DFT results

HfNbMo2N4 (P2/m), on the lattice of HfZrMo2N4 by GGA-PBEsol -> density of electronic states g(E) within roughly 0.2 eV on either side of the Fermi level 0.430 states/eV per atom
AuPd (I41/amd), on the lattice of PtPd by r²SCAN -> density of electronic states g(E) within roughly 0.2 eV on either side of the Fermi level 0.569 states/eV per atom, direction-averaged ω_p 5.089 eV, basal-plane Drude plasma energy ħω_p 5.135 eV, c-axis Drude plasma frequency 4.995 eV, ⟨ρλ⟩ (orientational average) 15.41 10⁻¹⁶ Ω m², basal-plane ρλ 15.46 10⁻¹⁶ Ω m²
Y2Ru2GeSi (P4mm), at 4 GPa by HSE -> density of electronic states g(E) within roughly 0.2 eV on either side of the Fermi level 0.495 states/eV per atom
ScAgCd2 (Fm-3m), on the lattice of ScAgZn2 by r2SCAN-L -> density of electronic states g(E) within roughly 0.2 eV on either side of the Fermi level 0.365 states/eV per atom, mean Fermi velocity ⟨v_F⟩ 5.973 10⁵ m/s
YMnSi (P4/nmm) by r2SCAN+D3(BJ) -> density of electronic states g(E) within roughly 0.2 eV on either side of the Fermi level 0.462 states/eV per atom, spin polarization near the Fermi level -69.16 %, highest spin moment of any atom 2.579 Bohr magnetons
LiY4Zn2Al (R-3m) by HSE -> density of electronic states g(E) within roughly 0.2 eV on either side of the Fermi level 0.730 states/eV per atom
LaAu2Zn2 (I4/mmm), +0.5% uniaxial strain along [001] by HSE -> density of electronic states g(E) within roughly 0.2 eV on either side of the Fermi level 0.487 states/eV per atom
FeAl (Pm-3m) by r²SCAN -> density of electronic states g(E) within roughly 0.2 eV on either side of the Fermi level 1.060 states/eV per atom, mean Fermi velocity ⟨v_F⟩ 3.125 10⁵ m/s, spin polarization near the Fermi level -82.33 %, highest spin moment of any atom 0.876 Bohr magnetons [experiment: ordered moment = 0 μB (for Fe)]